Relaxed structures from a DFT study of Zr on Ba's site in BaTiO3 (R3m)

They can include metastable forms and reference structures, such as a clean host or a free molecule. Learned potentials proposed many of the starting structures, and made any amorphous part.

A periodic cell (Ba11O36Ti12Zr, charge +2), relaxed in r2SCAN with forces of up to 0.13 eV/Å left:
60
Lattice="-5.6797 6.5584 -4.6628 2.8399 8.198 4.6628 5.6797 6.5584 -4.6628" pbc="T T T"
O 0.011 14.563 -7.165
O -1.366 12.263 -7.123
O 1.385 12.406 -7.053
O 2.79 9.871 -6.986
O -2.871 9.812 -6.907
Ba 0.044 9.849 -6.944
Ti -2.719 8.271 -5.806
Ti 2.978 8.125 -5.744
Ti 0.02 13.13 -5.623
O 4.173 8.984 -4.667
O 0.002 11.496 -4.653
O -1.416 13.917 -4.661
O 1.361 13.944 -4.653
O 2.799 6.55 -4.635
Ba 0.019 6.562 -4.62
O -4.436 8.735 -4.61
O -1.508 9.025 -4.592
O 1.36 9.033 -4.589
Ba -2.796 11.493 -4.616
Ba 2.874 11.501 -4.614
O 4.213 13.944 -4.575
Ba 0.027 16.415 -4.602
O -3.032 6.602 -4.533
O 2.835 16.403 -4.529
Zr -5.034 6.737 -4.09
Ti 2.993 4.971 -3.52
Ti 2.97 14.841 -3.474
Ti -2.689 4.86 -3.368
Ti 0.145 9.805 -3.428
Ti 5.711 9.904 -3.442
O 7.042 10.564 -2.353
Ba 0.064 3.266 -2.277
O -1.449 5.721 -2.307
O 1.402 5.765 -2.266
O -0.009 8.207 -2.286
Ba 2.898 8.185 -2.276
O 1.385 10.625 -2.311
O 4.259 10.593 -2.284
O 2.821 13.04 -2.255
Ba 5.695 13.134 -2.305
O -1.488 15.489 -2.273
O 4.22 15.548 -2.283
Ba -2.721 8.296 -2.184
O -1.462 10.764 -2.166
Ba 0.032 13.144 -2.245
O 1.364 15.568 -2.206
Ti 0.141 6.571 -1.146
Ti 2.932 11.537 -1.136
Ti -2.772 11.662 -1.145
O 0.015 4.839 0.035
O 1.354 7.346 0.01
Ba 0.036 9.846 0.04
O 4.185 12.26 0.02
O 6.978 12.259 0.003
O 2.821 9.779 0.088
O 1.341 12.309 0.051
O -1.67 12.636 0.05
Ti 2.884 8.282 1.276
O 2.754 6.527 2.318
O 1.388 9.024 2.376

A periodic cell (Ba11O36Ti12Zr, charge +2), relaxed in r2SCAN with forces of up to 0.17 eV/Å left:
60
Lattice="-5.6797 6.5584 -4.6628 2.8399 8.198 4.6628 5.6797 6.5584 -4.6628" pbc="T T T"
O -2.773 9.873 -6.999
Ba 0 9.866 -6.999
O -1.322 12.36 -6.963
O 2.912 9.801 -6.922
O 1.475 12.312 -6.929
O 0.09 14.772 -6.896
O 1.496 17.291 -6.889
Ti 0.067 13.119 -6.01
Ba -2.805 11.491 -4.671
Ba 2.88 11.476 -4.669
Ba 0.012 16.394 -4.651
O -2.755 6.585 -4.601
O 4.506 8.773 -4.628
O -1.314 9.039 -4.587
O 1.525 8.994 -4.604
O -4.125 9.074 -4.569
O 0.067 11.438 -4.593
O -1.399 13.972 -4.557
O 1.498 13.969 -4.597
O 4.291 13.959 -4.616
O 2.86 16.476 -4.61
O 1.613 19.139 -4.646
Ti 5.765 9.734 -3.622
Ti -0.022 9.886 -3.564
Ti 2.798 14.687 -3.507
Ti 2.771 4.853 -3.436
Ba 5.616 13.026 -2.4
O -1.334 5.764 -2.25
O 1.497 5.751 -2.334
Ba -2.799 8.187 -2.324
Ba 2.893 8.179 -2.348
O 4.216 10.644 -2.272
O -1.395 10.705 -2.287
Ba 0.006 13.118 -2.328
O 2.854 13.135 -2.299
O 1.405 15.591 -2.286
O 4.316 15.591 -2.26
O 0.058 8.169 -2.241
O 1.467 10.671 -2.249
O -2.828 13.294 -2.098
O -1.463 15.593 -2.089
Ti -0.042 6.604 -1.227
Ti -2.819 11.39 -1.165
Ti 2.838 11.423 -1.244
Ti 5.578 16.453 -1.216
Ti -0.029 16.285 -1.15
Zr 7.943 14.537 -0.509
Ba 0.026 9.838 0.017
O 4.376 12.335 0.033
Ba 2.868 14.743 0.005
O 5.941 14.741 -0.015
O 0.028 4.817 0.061
O 1.49 7.365 0.085
O 2.858 9.841 0.088
O 1.437 12.336 0.071
O -1.339 12.362 0.068
Ti 2.869 8.178 1.033
Ti -0.003 13.124 1.059
Ba 2.857 11.473 2.324
O 1.492 8.911 2.502

A periodic cell (Ba11O36Ti12Zr, charge +2), relaxed in r2SCAN with forces of up to 0.20 eV/Å left:
60
Lattice="-5.6797 6.5584 -4.6628 2.8399 8.198 4.6628 5.6797 6.5584 -4.6628" pbc="T T T"
Ba 0.039 9.843 -6.971
O 2.819 9.879 -6.993
O 1.336 12.363 -7.008
O -2.865 9.811 -6.906
O -1.445 12.308 -6.901
O 1.47 17.253 -6.903
Ti -0.021 13.122 -5.999
Ti -2.708 8.262 -5.842
Ba 0.01 6.547 -4.651
O -3.065 6.552 -4.657
Ba 2.854 11.473 -4.667
O 2.813 6.562 -4.588
O -1.466 8.985 -4.587
O 1.373 9.025 -4.568
O 4.221 9.042 -4.585
O 0.004 11.417 -4.589
Ba -2.833 11.466 -4.635
O 1.483 13.977 -4.59
O 4.243 13.957 -4.573
Ba 0.019 16.388 -4.627
O 2.876 16.455 -4.581
O -1.456 13.944 -4.539
Ti 5.649 9.753 -3.612
Ti 0.088 9.861 -3.537
Ti 2.88 14.683 -3.545
Ti -2.728 4.835 -3.424
Ba 0.108 13.073 -2.397
Ba 0.043 3.257 -2.306
O -1.455 5.752 -2.31
Ba -2.839 8.183 -2.318
Ba 2.85 8.191 -2.327
O 1.438 10.648 -2.262
O 2.865 13.108 -2.267
Ba 5.71 13.08 -2.317
O 1.373 5.763 -2.236
O -0.009 8.159 -2.221
O 5.642 8.208 -2.224
O -1.438 10.722 -2.23
O 4.22 10.672 -2.228
O 1.379 15.592 -2.24
O 4.313 15.591 -2.244
O -2.81 13.277 -2.052
O -1.509 15.477 -2.097
Ti 0.054 6.565 -1.215
Ti -2.832 11.356 -1.175
Ti 2.905 11.468 -1.214
Ti 5.733 16.255 -1.156
Zr -2.214 14.466 -0.438
Ba 0.022 9.829 0.025
O -1.525 12.555 0.035
O 1.304 2.338 0.082
O -0.007 4.858 0.076
O 1.429 7.367 0.109
O 2.849 9.824 0.117
O 1.359 12.337 0.053
O 4.278 12.315 0.075
O 7.088 12.377 0.101
Ti 2.857 8.194 1.077
Ti 5.737 13.118 1.092
O 1.44 9.025 2.5

A periodic cell (Ba25O78Ti26Zr, charge +2), relaxed in r2SCAN:
130
Lattice="-2.8399 11.4772 -4.6628 -8.5196 -1.6396 -9.3255 -5.6797 6.5584 9.3255" pbc="T T T"
O -9.927 4.111 -11.569
O -9.909 9.027 -11.563
Ti -11.317 9.844 -10.65
Ba -8.517 8.18 -9.34
O -8.537 3.171 -9.238
O -9.95 5.733 -9.227
O -11.346 8.155 -9.239
O -12.797 10.679 -9.235
O -9.902 10.669 -9.234
O -7.115 10.664 -9.24
O -14.196 13.092 -9.232
Ti -8.461 1.538 -8.267
Ti -11.347 6.555 -8.262
Ti -8.548 11.47 -8.256
Ba -8.519 4.873 -7.009
Ba -11.354 9.835 -7.006
Ba -5.782 9.766 -7.048
O -8.465 -0.001 -6.883
O -9.983 2.43 -6.925
O -7.052 2.473 -6.89
O -11.363 4.869 -6.891
O -5.654 4.897 -6.904
O -12.805 7.394 -6.896
O -9.927 7.37 -6.897
O -7.135 7.358 -6.912
O -8.53 9.788 -6.898
O -12.756 12.312 -6.902
O -9.959 12.309 -6.9
Ti -11.337 3.242 -5.929
Ti -5.674 3.265 -5.922
Ti -8.558 8.159 -5.922
Ti -11.383 13.114 -5.914
Zr -3.431 11.27 -5.16
Ba -8.509 1.638 -4.664
Ba -11.358 6.544 -4.661
Ba -5.706 6.528 -4.66
Ba -14.179 11.491 -4.656
Ba -8.554 11.456 -4.655
O -5.664 1.616 -4.559
O -9.908 4.097 -4.585
O -7.121 4.123 -4.566
O -8.523 6.535 -4.564
O -12.756 9.027 -4.578
O -9.952 9.012 -4.564
O -7.004 9.048 -4.582
O -4.122 9.324 -4.592
O -11.349 11.437 -4.568
O -5.459 11.463 -4.633
O -15.595 14.012 -4.579
O -12.792 13.952 -4.571
O -9.869 13.954 -4.563
O -4.216 4.134 -4.547
Ti -8.545 4.9 -3.592
Ti -2.826 4.908 -3.563
Ti -11.378 9.806 -3.583
Ti -14.237 14.803 -3.607
Ti -5.753 9.786 -3.445
Ba -11.368 3.279 -2.31
Ba -5.713 3.282 -2.338
O -10.023 5.728 -2.252
Ba -14.196 8.188 -2.317
Ba -8.56 8.166 -2.316
O -5.624 8.219 -2.309
Ba -2.816 8.225 -2.327
O -7.054 10.676 -2.306
O -4.19 10.714 -2.267
Ba -11.38 13.108 -2.346
Ba -5.652 13.106 -2.327
O -4.22 0.825 -2.217
O -2.804 3.243 -2.236
O -8.515 3.257 -2.239
O -7.062 5.78 -2.225
O -4.28 5.758 -2.229
O -11.394 8.131 -2.248
O -12.798 10.651 -2.241
O -9.881 10.662 -2.228
O -14.196 13.063 -2.233
O -8.499 13.082 -2.243
O -12.719 15.589 -2.229
O -12.914 5.696 -2.004
Ti -14.203 11.465 -1.265
Ti -2.966 1.694 -1.184
Ti -11.415 6.518 -1.2
Ti -5.667 6.515 -1.219
Ti -8.556 11.501 -1.215
O -1.223 2.212 0.049
Ba -8.529 4.92 -0.013
Ba -2.816 4.928 0.017
Ba -11.353 9.816 -0.006
Ba -5.658 9.844 0.01
Ba -8.513 14.744 0.015
O -4.201 2.438 0.084
O -11.306 4.917 0.109
O -5.653 4.894 0.077
O -12.699 7.407 0.131
O -9.874 7.396 0.096
O -7.084 7.404 0.084
O -4.228 7.386 0.083
O -8.481 9.814 0.077
O -12.739 12.276 0.094
O -9.926 12.292 0.079
O -7.063 12.308 0.088
O -11.348 14.692 0.086
Ti -5.729 3.307 1.142
Ti -8.499 8.202 1.07
Ti -11.381 13.084 1.079
Ti -5.648 13.108 1.056
Ba -11.33 6.553 2.332
Ba -5.663 6.568 2.334
Ba -8.51 11.464 2.328
O -7.077 4.091 2.398
O -4.242 4.101 2.425
O -8.483 6.516 2.428
O -9.938 9.032 2.433
O -7.065 9.036 2.439
O -5.682 11.465 2.43
O -7.154 14.014 2.432
O -9.917 14.003 2.459
O -8.58 16.535 2.604
Ti -8.529 4.921 3.408
Ti -5.665 9.85 3.4
Ti -8.518 14.682 3.484
Ba -8.52 8.191 4.663
O -7.069 5.726 4.776
O -4.284 5.748 4.816
O -5.685 8.174 4.804
O -7.13 10.707 4.763
O -8.543 13.17 4.755
Ti -5.682 6.547 5.723
O -7.087 7.258 7.194

A periodic cell (Ba25O78Ti26Zr, charge +2), relaxed in r2SCAN:
130
Lattice="-2.8399 11.4772 -4.6628 -8.5196 -1.6396 -9.3255 -5.6797 6.5584 9.3255" pbc="T T T"
O -9.917 4.121 -11.565
O -10.007 9.057 -11.571
Ti -11.383 9.816 -10.612
O -8.522 3.291 -9.27
Ba -8.53 8.186 -9.307
O -9.963 5.759 -9.234
O -11.366 8.17 -9.23
O -7.123 10.65 -9.231
O -12.806 10.662 -9.219
O -9.909 10.673 -9.226
O -14.197 13.074 -9.22
Ti -8.552 1.495 -8.201
Ti -11.347 6.552 -8.245
Ti -8.522 11.45 -8.249
Ba -8.518 4.899 -6.979
Ba -11.344 9.826 -6.989
Ba -5.666 9.815 -6.968
O -8.546 0.01 -6.899
O -9.963 2.474 -6.886
O -7.067 2.46 -6.905
O -11.36 4.886 -6.888
O -5.675 4.886 -6.894
O -12.817 7.379 -6.871
O -9.913 7.386 -6.882
O -7.119 7.38 -6.889
O -8.506 9.804 -6.89
O -12.733 12.287 -6.882
O -9.933 12.291 -6.874
Ti -11.339 3.266 -5.917
Ti -5.691 3.262 -5.914
Ti -8.497 8.19 -5.903
Ti -11.318 13.097 -5.905
Ba -8.505 1.628 -4.646
O -9.898 4.106 -4.559
O -7.103 4.106 -4.563
Ba -11.331 6.545 -4.642
Ba -5.669 6.549 -4.649
O -12.778 9.011 -4.57
O -7.041 9.038 -4.559
O -4.232 9.188 -4.589
Ba -14.182 11.454 -4.63
Ba -8.513 11.459 -4.64
O -12.87 13.993 -4.59
O -15.754 14.202 -4.625
O -5.667 1.606 -4.549
O -4.211 4.127 -4.55
O -8.509 6.528 -4.546
O -9.969 9.019 -4.545
O -11.369 11.437 -4.545
O -5.731 11.505 -4.52
O -9.937 13.933 -4.543
Ti -8.479 4.911 -3.577
Ti -11.338 9.832 -3.562
Ti -5.626 9.872 -3.575
Ti -2.821 4.793 -3.486
Ti -14.135 14.694 -3.425
Ba -11.248 3.212 -2.371
Ba -5.652 3.25 -2.31
O -2.785 3.254 -2.261
Ba -14.181 8.15 -2.292
Ba -8.481 8.204 -2.32
Ba -2.838 8.199 -2.317
Ba -11.355 13.094 -2.311
Ba -5.696 13.106 -2.294
O -14.251 13.173 -2.335
O -12.82 15.605 -2.303
O -4.14 0.823 -2.222
O -8.49 3.232 -2.225
O -9.983 5.714 -2.208
O -7.071 5.743 -2.23
O -4.271 5.741 -2.223
O -11.397 8.128 -2.231
O -5.653 8.161 -2.243
O -9.938 10.643 -2.222
O -12.817 10.678 -2.231
O -7.14 10.665 -2.2
O -4.272 10.672 -2.216
O -8.535 13.08 -2.207
O -12.849 5.617 -2.121
Ti -5.658 6.554 -1.253
Ti -11.235 6.597 -1.156
Ti -14.206 11.334 -1.156
Ti -8.523 11.468 -1.234
Ti -2.791 1.539 -1.139
Zr -13.69 4.61 -0.531
O -11.679 4.926 0.033
Ba -8.487 4.905 0.018
Ba -2.847 4.905 0.028
Ba -11.36 9.819 0.025
Ba -5.674 9.832 0.014
Ba -8.514 14.73 0.027
O -4.292 2.47 0.109
O -1.453 2.513 0.136
O -5.693 4.878 0.114
O -12.901 7.315 0.074
O -9.989 7.319 0.088
O -7.147 7.382 0.105
O -4.241 7.388 0.106
O -8.545 9.777 0.119
O -12.769 12.318 0.085
O -9.975 12.299 0.113
O -7.087 12.299 0.129
O -11.382 14.72 0.086
Ti -5.67 3.265 1.093
Ti -11.374 13.104 1.081
Ti -5.664 13.101 1.086
Ti -8.441 8.232 1.165
Ba -11.374 6.547 2.346
Ba -5.661 6.549 2.333
O -4.248 4.104 2.445
O -8.525 6.509 2.445
O -9.962 9.011 2.442
O -7.108 8.995 2.419
O -5.687 11.43 2.446
Ba -8.521 11.459 2.36
O -9.901 13.993 2.429
O -7.147 4.106 2.454
O -7.104 13.98 2.456
O -8.449 16.497 2.546
Ti -8.487 4.931 3.456
Ti -5.631 9.861 3.455
Ti -8.505 14.619 3.506
Ba -8.531 8.184 4.684
O -8.503 13.188 4.744
O -7.099 5.729 4.792
O -4.284 5.743 4.779
O -5.699 8.156 4.812
O -7.122 10.68 4.763
Ti -5.652 6.535 5.727
O -6.967 7.29 7.374

A periodic cell (Ba11O36Ti12Zr, charge +2), relaxed in HSE06 with forces of up to 0.15 eV/Å left:
60
Lattice="-5.6797 6.5584 -4.6628 2.8399 8.198 4.6628 5.6797 6.5584 -4.6628" pbc="T T T"
Ba 0.043 9.856 -6.998
O 2.822 9.881 -6.99
O 1.317 12.376 -6.955
O -2.872 9.779 -6.884
O 1.507 17.273 -6.882
Ti -0.051 13.135 -6.038
Ti -2.691 8.265 -5.856
Ba -2.843 11.461 -4.656
Ba 2.853 11.47 -4.68
Ba 0.026 16.39 -4.661
O -3.05 6.543 -4.633
O 2.803 6.562 -4.583
O -1.468 8.993 -4.569
O 1.344 9.043 -4.553
O 4.2 9.059 -4.573
O -0.006 11.404 -4.57
O 1.504 13.998 -4.56
O 4.231 13.959 -4.558
O 2.889 16.446 -4.569
O -1.461 13.943 -4.519
Ti 5.621 9.742 -3.652
Ti 0.071 9.865 -3.58
Ti 2.888 14.704 -3.594
Ba 0.117 13.06 -2.415
O -1.45 5.757 -2.294
Ba -2.86 8.175 -2.345
Ba 2.83 8.195 -2.345
Ba 5.717 13.071 -2.343
O 1.351 5.769 -2.216
O 4.223 5.76 -2.227
O -0.015 8.144 -2.202
O 5.619 8.209 -2.213
O -1.442 10.728 -2.204
O 1.447 10.659 -2.244
O 4.212 10.679 -2.212
O 2.863 13.094 -2.249
O 1.379 15.602 -2.216
O 4.341 15.606 -2.226
O -1.477 15.47 -2.082
O -2.792 13.268 -2.025
Ti 0.039 6.566 -1.263
Ti 2.904 11.47 -1.272
Ti -2.817 11.357 -1.192
Ti 5.74 16.254 -1.195
Zr -2.164 14.456 -0.45
Ba 0.034 9.81 0.007
Ba 2.867 14.748 -0.008
O 1.27 2.325 0.092
O -0.01 4.828 0.09
O 1.448 7.364 0.132
O 2.857 9.802 0.136
O 1.346 12.345 0.081
O 4.292 12.32 0.093
O 7.066 12.375 0.121
O -1.508 12.56 0.069
Ti 2.858 8.185 1.049
Ti 5.733 13.139 1.039
Ti 0.122 13.02 1.227
Ba 2.89 11.446 2.34
O 1.437 9.032 2.52

A periodic cell (Ba11O36Ti12Zr, charge +1, net moment 1 μB), relaxed in HSE06 with forces of up to 0.20 eV/Å left:
60
Lattice="-5.6797 6.5584 -4.6628 2.8399 8.198 4.6628 5.6797 6.5584 -4.6628" pbc="T T T"
Ba 0.051 9.852 -6.977
O 1.337 12.388 -6.961
O -2.887 9.767 -6.875
O -1.411 12.355 -6.851
O 1.488 17.274 -6.887
Ti -0.021 13.147 -6.012
Ti -2.692 8.258 -5.837
Ba 2.857 11.476 -4.668
O -3.076 6.556 -4.649
O 2.787 6.625 -4.634
O -1.489 8.974 -4.572
O 1.347 9.042 -4.574
O 4.208 9.065 -4.591
O -0.003 11.419 -4.574
Ba -2.825 11.451 -4.632
O 1.504 14.007 -4.569
O 4.24 13.954 -4.571
Ba 0.036 16.389 -4.639
O 2.884 16.449 -4.577
O 1.43 18.93 -4.568
O -1.451 13.953 -4.513
Ti 5.619 9.743 -3.636
Ti 2.909 14.691 -3.566
Ti 0.125 9.904 -3.532
O -2.871 3.364 -2.359
Ba 0.131 13.063 -2.416
O -1.433 5.759 -2.297
Ba -2.85 8.187 -2.338
Ba 2.846 8.2 -2.344
O 1.381 10.62 -2.288
O 2.853 13.101 -2.282
Ba 5.73 13.08 -2.318
O 4.297 15.602 -2.267
O 1.367 5.744 -2.237
O -0.004 8.123 -2.197
O 5.632 8.237 -2.205
O -1.457 10.725 -2.205
O 4.2 10.672 -2.238
O 1.372 15.594 -2.215
O -2.793 13.262 -2.054
O -1.509 15.466 -2.089
Ti 0.048 6.55 -1.26
Ti -2.85 11.357 -1.171
Ti 2.982 11.517 -1.193
Ti 5.727 16.204 -1.143
Zr -2.205 14.445 -0.466
Ba 0.034 9.816 0.018
O 4.183 12.259 0.004
O -1.504 12.567 0.049
Ba 2.872 14.764 -0.008
O 1.266 2.342 0.096
O -0.006 4.839 0.085
O 1.45 7.342 0.126
O 2.838 9.79 0.122
O 1.339 12.351 0.053
Ti 2.85 8.186 1.05
Ti 0.115 13.029 1.218
Ti 5.772 13.101 1.159
Ba 2.873 11.429 2.35
O 1.429 9.031 2.489

A periodic cell (Ba11O36Ti12Zr, charge +2), relaxed in DD-RSH-CAM:
60
Lattice="-5.6797 6.5584 -4.6628 2.8399 8.198 4.6628 5.6797 6.5584 -4.6628" pbc="T T T"
Ba 0.048 9.86 -6.99
O 2.821 9.886 -6.994
O 1.308 12.385 -6.956
O -2.866 9.77 -6.873
O 1.518 17.279 -6.867
Ti -0.061 13.136 -6.047
Ti -2.686 8.26 -5.856
Ba 2.842 11.477 -4.684
Ba 0.022 16.394 -4.66
O -3.05 6.54 -4.631
O 2.802 6.559 -4.59
O -1.468 8.993 -4.566
O 4.189 9.055 -4.581
O -0.013 11.397 -4.563
O 4.234 13.964 -4.555
O 2.898 16.448 -4.564
O 1.336 9.042 -4.542
O -1.462 13.941 -4.523
O 1.517 14.014 -4.55
Ti 5.607 9.728 -3.665
Ti 0.064 9.865 -3.58
Ti 2.895 14.714 -3.596
Ba 0.129 13.059 -2.428
O -1.455 5.76 -2.295
Ba -2.867 8.183 -2.34
Ba 2.819 8.199 -2.345
Ba 5.718 13.065 -2.348
O 1.342 5.774 -2.215
O 4.219 5.766 -2.229
O -0.02 8.136 -2.199
O 5.61 8.208 -2.213
O -1.439 10.731 -2.2
O 1.453 10.667 -2.241
O 4.207 10.677 -2.214
O 2.866 13.087 -2.247
O 1.382 15.606 -2.209
O 4.347 15.607 -2.223
O -1.471 15.464 -2.078
O -2.782 13.267 -2.016
Ti 0.029 6.563 -1.27
Ti 2.906 11.474 -1.278
Ti -2.809 11.359 -1.193
Ti 5.748 16.246 -1.197
Zr -2.154 14.457 -0.458
Ba 2.825 4.904 0.002
Ba 0.041 9.813 0.003
Ba 2.869 14.745 -0.013
O 1.26 2.316 0.097
O -0.017 4.812 0.093
O 1.451 7.367 0.133
O 2.858 9.791 0.139
O 1.347 12.346 0.086
O 4.304 12.324 0.092
O 7.068 12.373 0.126
O -1.501 12.57 0.071
Ti 2.86 8.182 1.045
Ti 5.739 13.14 1.033
Ti 0.127 13.014 1.221
Ba 2.896 11.448 2.333
O 1.43 9.033 2.51

A periodic cell (Ba11O36Ti12Zr, charge +1, net moment 1 μB), relaxed in DD-RSH-CAM with forces of up to 0.10 eV/Å left:
60
Lattice="-5.6797 6.5584 -4.6628 2.8399 8.198 4.6628 5.6797 6.5584 -4.6628" pbc="T T T"
Ba 0.056 9.86 -6.977
O -2.884 9.748 -6.866
O 1.334 12.396 -6.945
O 1.497 17.278 -6.871
O -1.404 12.358 -6.846
Ti -0.026 13.158 -6.016
Ti -2.692 8.252 -5.829
O 2.788 6.64 -4.654
Ba 2.858 11.477 -4.675
O -3.077 6.557 -4.637
O -1.487 8.971 -4.575
O 1.339 9.049 -4.568
O 4.212 9.065 -4.597
O -0.004 11.411 -4.565
Ba -2.826 11.454 -4.63
O 1.512 14.016 -4.556
O 4.239 13.959 -4.562
Ba 0.025 16.392 -4.641
O 2.883 16.445 -4.569
O 1.447 18.923 -4.57
O -1.454 13.959 -4.51
Ti 5.615 9.744 -3.646
Ti 2.913 14.704 -3.572
Ti 0.116 9.902 -3.534
O -2.871 3.372 -2.363
Ba 2.843 8.196 -2.352
Ba 0.129 13.058 -2.417
O -1.431 5.763 -2.299
Ba -2.849 8.195 -2.335
O 1.378 10.619 -2.293
O 2.854 13.097 -2.286
Ba 5.734 13.071 -2.313
O 4.308 15.608 -2.264
O 1.36 5.748 -2.235
O -0.001 8.113 -2.196
O 5.629 8.237 -2.21
O -1.463 10.726 -2.198
O 4.19 10.665 -2.247
O 1.368 15.594 -2.203
O -1.508 15.461 -2.072
O -2.783 13.26 -2.044
Ti 0.04 6.548 -1.263
Ti -2.852 11.36 -1.16
Ti 2.972 11.517 -1.215
Ti 5.738 16.208 -1.153
Zr -2.185 14.426 -0.472
Ba 0.031 9.822 0.006
O 4.167 12.242 -0.019
Ba 2.884 14.755 -0.013
O 1.269 2.353 0.106
O -0.01 4.834 0.089
O 1.456 7.345 0.126
O 2.833 9.774 0.118
O 1.331 12.357 0.06
O -1.492 12.571 0.056
Ti 2.849 8.184 1.051
Ti 0.116 13.031 1.219
Ti 5.762 13.101 1.152
Ba 2.874 11.427 2.342
O 1.422 9.028 2.477
